Computed values

At the PET-OMat-S (machine-learned potential) level, KCoO2 in P4/nmm (-1% biaxial strain in the (001) plane) (remark: not the ground state) shows a lowest q = 0 optical phonon frequency ν_opt (minus sign if imaginary) of 106.2 cm⁻¹.
According to BEEF-vdW, tetragonal Al₃ZnLa in I4̄m2, no. 119 has a D(E) averaged from about 0.2 eV below to about 0.2 eV above E_F of 0.311 states/eV per atom.
According to PET-MAD-S 1.6 (machine-learned potential), Zr2Nb2AlGa in Cmcm has a maximum zone-centre vibrational frequency of the computational cell of 320.3 cm⁻¹.
At the LDA level, monoclinic HfSe₂ in P2₁/c, no. 14 shows a volume of 21.7 Å³/atom.
At the PET-OMAD-S (machine-learned potential) level, MoSi2-type PdTi₂ in I4/mmm, no. 139 (-0.75% uniaxial strain along [100]) shows a strain energy per atom of 0.204 meV/atom and a longitudinal stress in uniaxial tension (+) or compression (−) of -0.607 GPa.
According to HSE06, cubic Rb₄ClBr₃ in Pm3̄m, no. 221 has a calculated lowest direct bandgap of 5.522 eV.
At the PBEsol level, trigonal InSiCN in P3m1, no. 156 shows a bulk elastic modulus of 173 GPa.
At the PBEsol level, tetragonal BSi₂As in I4̄2d, no. 122 shows a bulk elastic modulus of 112 GPa.
According to PBEsol, trigonal Zn₃HgMg₂Te₆ in P3m1, no. 156 has an elastic stiffness constant C13 of 27.83 GPa, an elastic stiffness constant C33 of 77.65 GPa, an elastic stiffness constant C44 of 13.26 GPa, a Poisson's ratio (Voigt–Reuss–Hill average) of 0.331, a polycrystalline P-wave velocity of 3.444 km s⁻¹ and an isotropic aggregate V_S of 1.730 km s⁻¹.
At the PBEsol level, Ba4PO in P2/m shows an E_form of -1.20 eV atom⁻¹.
According to PBEsol, trigonal Ca₂TeCl₂ in P3̄m1, no. 164 has an average electron effective mass of 0.52 m0.
At the PBEsol level, orthorhombic PtSr₂P in Amm2, no. 38 shows a bulk elastic modulus of 54 GPa.
According to r2SCAN, monoclinic HgCu₂SiSSe₃ in Cm, no. 8 has a volume of 21.6 Å³/atom.
At the r2SCAN level, CaNi2PdZn2 in P-3m1 (remark: without LO-TO splitting) shows a highest Γ-point phonon frequency of 246 cm⁻¹.
According to PBEsol, alpha-Sr2VO4 in I4/mmm (+1.6% biaxial strain in the (100) plane) has a volume of 13.1 Å³/atom. In experiments on unstrained Sr2VO4 (I4/mmm), the volume is 13.22 Å³/atom (diffraction).
At the HSE06 level, Ba3SrHf2S8 in C2 shows a bulk elastic modulus of 30 GPa.
At the r2SCAN level, RhZn2In in I-4m2 shows a D(E) averaged from about 0.2 eV below to about 0.2 eV above E_F of 0.292 states/eV per atom, an average electron speed at the Fermi level of 7.164 10⁵ m/s, a polarization-averaged intraband plasma energy of 5.222 eV, a basal-plane Drude plasma energy ħω_p of 5.595 eV, an unscreened plasma frequency along c of 4.382 eV and a ρ × λ (directional average) of 13.79 10⁻¹⁶ Ω m².
At the r2SCAN level, monoclinic Ga₃InP₃Sb in Pm, no. 6 (remark: doubtful: the gap is so narrow that the bands may be inverted) shows a directionally averaged hole effective mass (harmonic mean) of 0.133 m0.
At the LDA level, monoclinic BiMg₃I₃ in Pm, no. 6 shows an average electron effective mass of 0.19 m0.
At the r2SCAN+D3(BJ)-ATM level, cubic ScYF₆ in Fm3̄m, no. 225 shows a mean electronic dielectric constant ε_∞ of 1.995, a zero-frequency electronic refractive index (directional average) of 1.413 and a birefringence n_∥ − n_⊥ relative to the optic axis of 0.000.
According to r2SCAN, tetragonal TlLi₂I₃ in P4̄m2, no. 115 (at 3 GPa) has a unit-cell edge length a of 4.176 Å, a length of lattice vector c of 10.48 Å, a density of 5.440 g/cm³, a mean NN distance of 2.798 Å, a shortest I–neighbor distance in the first coordination shell of 2.634 Å and a first-shell I bond distance (max.) of 2.663 Å.
At the HSE03 level, RbNaCdSe2 in I-4m2 shows a calculated lowest direct bandgap of 1.856 eV.
At the PET-MAD-S 1.6 (machine-learned potential) level, In6AlAs7 in I-4m2 shows an E_form of -0.41 eV atom⁻¹.
At the r2SCAN+rVV10 level, monoclinic P₂Te in P2₁/m, no. 11 (remark: doubtful: it includes the strain energy of another functional's geometry) shows an E_form of 0.12 eV atom⁻¹.
At the optB88-vdW level, CdSe in P42/mnm (+3.6% shear strain between [110] and [001]) shows a strain energy per atom of 1.205 meV/atom and a shear stress of 0.343 GPa.
According to r2SCAN+rVV10, cubic InOs₂Ta in Fm3̄m, no. 225 has a volume of 16.0 Å³/atom.
At the PET-OMat-S (machine-learned potential) level, BaSr2ZrAl2O9 in P-3m1 (+1% biaxial strain in the (0001) plane) shows a volume of 12.8 Å³/atom.
According to MACE-MPA-0 (machine-learned potential), trigonal BiRhLaO₆ in P312, no. 149 has an E_form of -1.75 eV atom⁻¹.
At the PBEsol level, chalcopyrite MgSnAs2 in I-42d shows an elastic stiffness constant C33 of 68.07 GPa, an elastic stiffness constant C44 of 30.49 GPa, a Poisson's ratio (Voigt–Reuss–Hill average) of 0.316, a polycrystalline P-wave velocity of 4.256 km s⁻¹, an isotropic aggregate V_S of 2.207 km s⁻¹ and a Debye temperature from elastic constants of 243.4 K.
At the HSE06 level, SrMgZnGa2 in I-4m2 (+0.75% biaxial strain in the (110) plane) (remark: without LO-TO splitting) shows a highest Γ-point phonon frequency of 235 cm⁻¹.
At the r2SCAN level, Y5ScN6 in C2/m (remark: without LO-TO splitting) shows a highest Γ-point phonon frequency of 586 cm⁻¹.
At the HSE06 level, trigonal ZnCd₅S₂Te₄ in P3m1, no. 156 shows an average electron effective mass of 0.13 m0.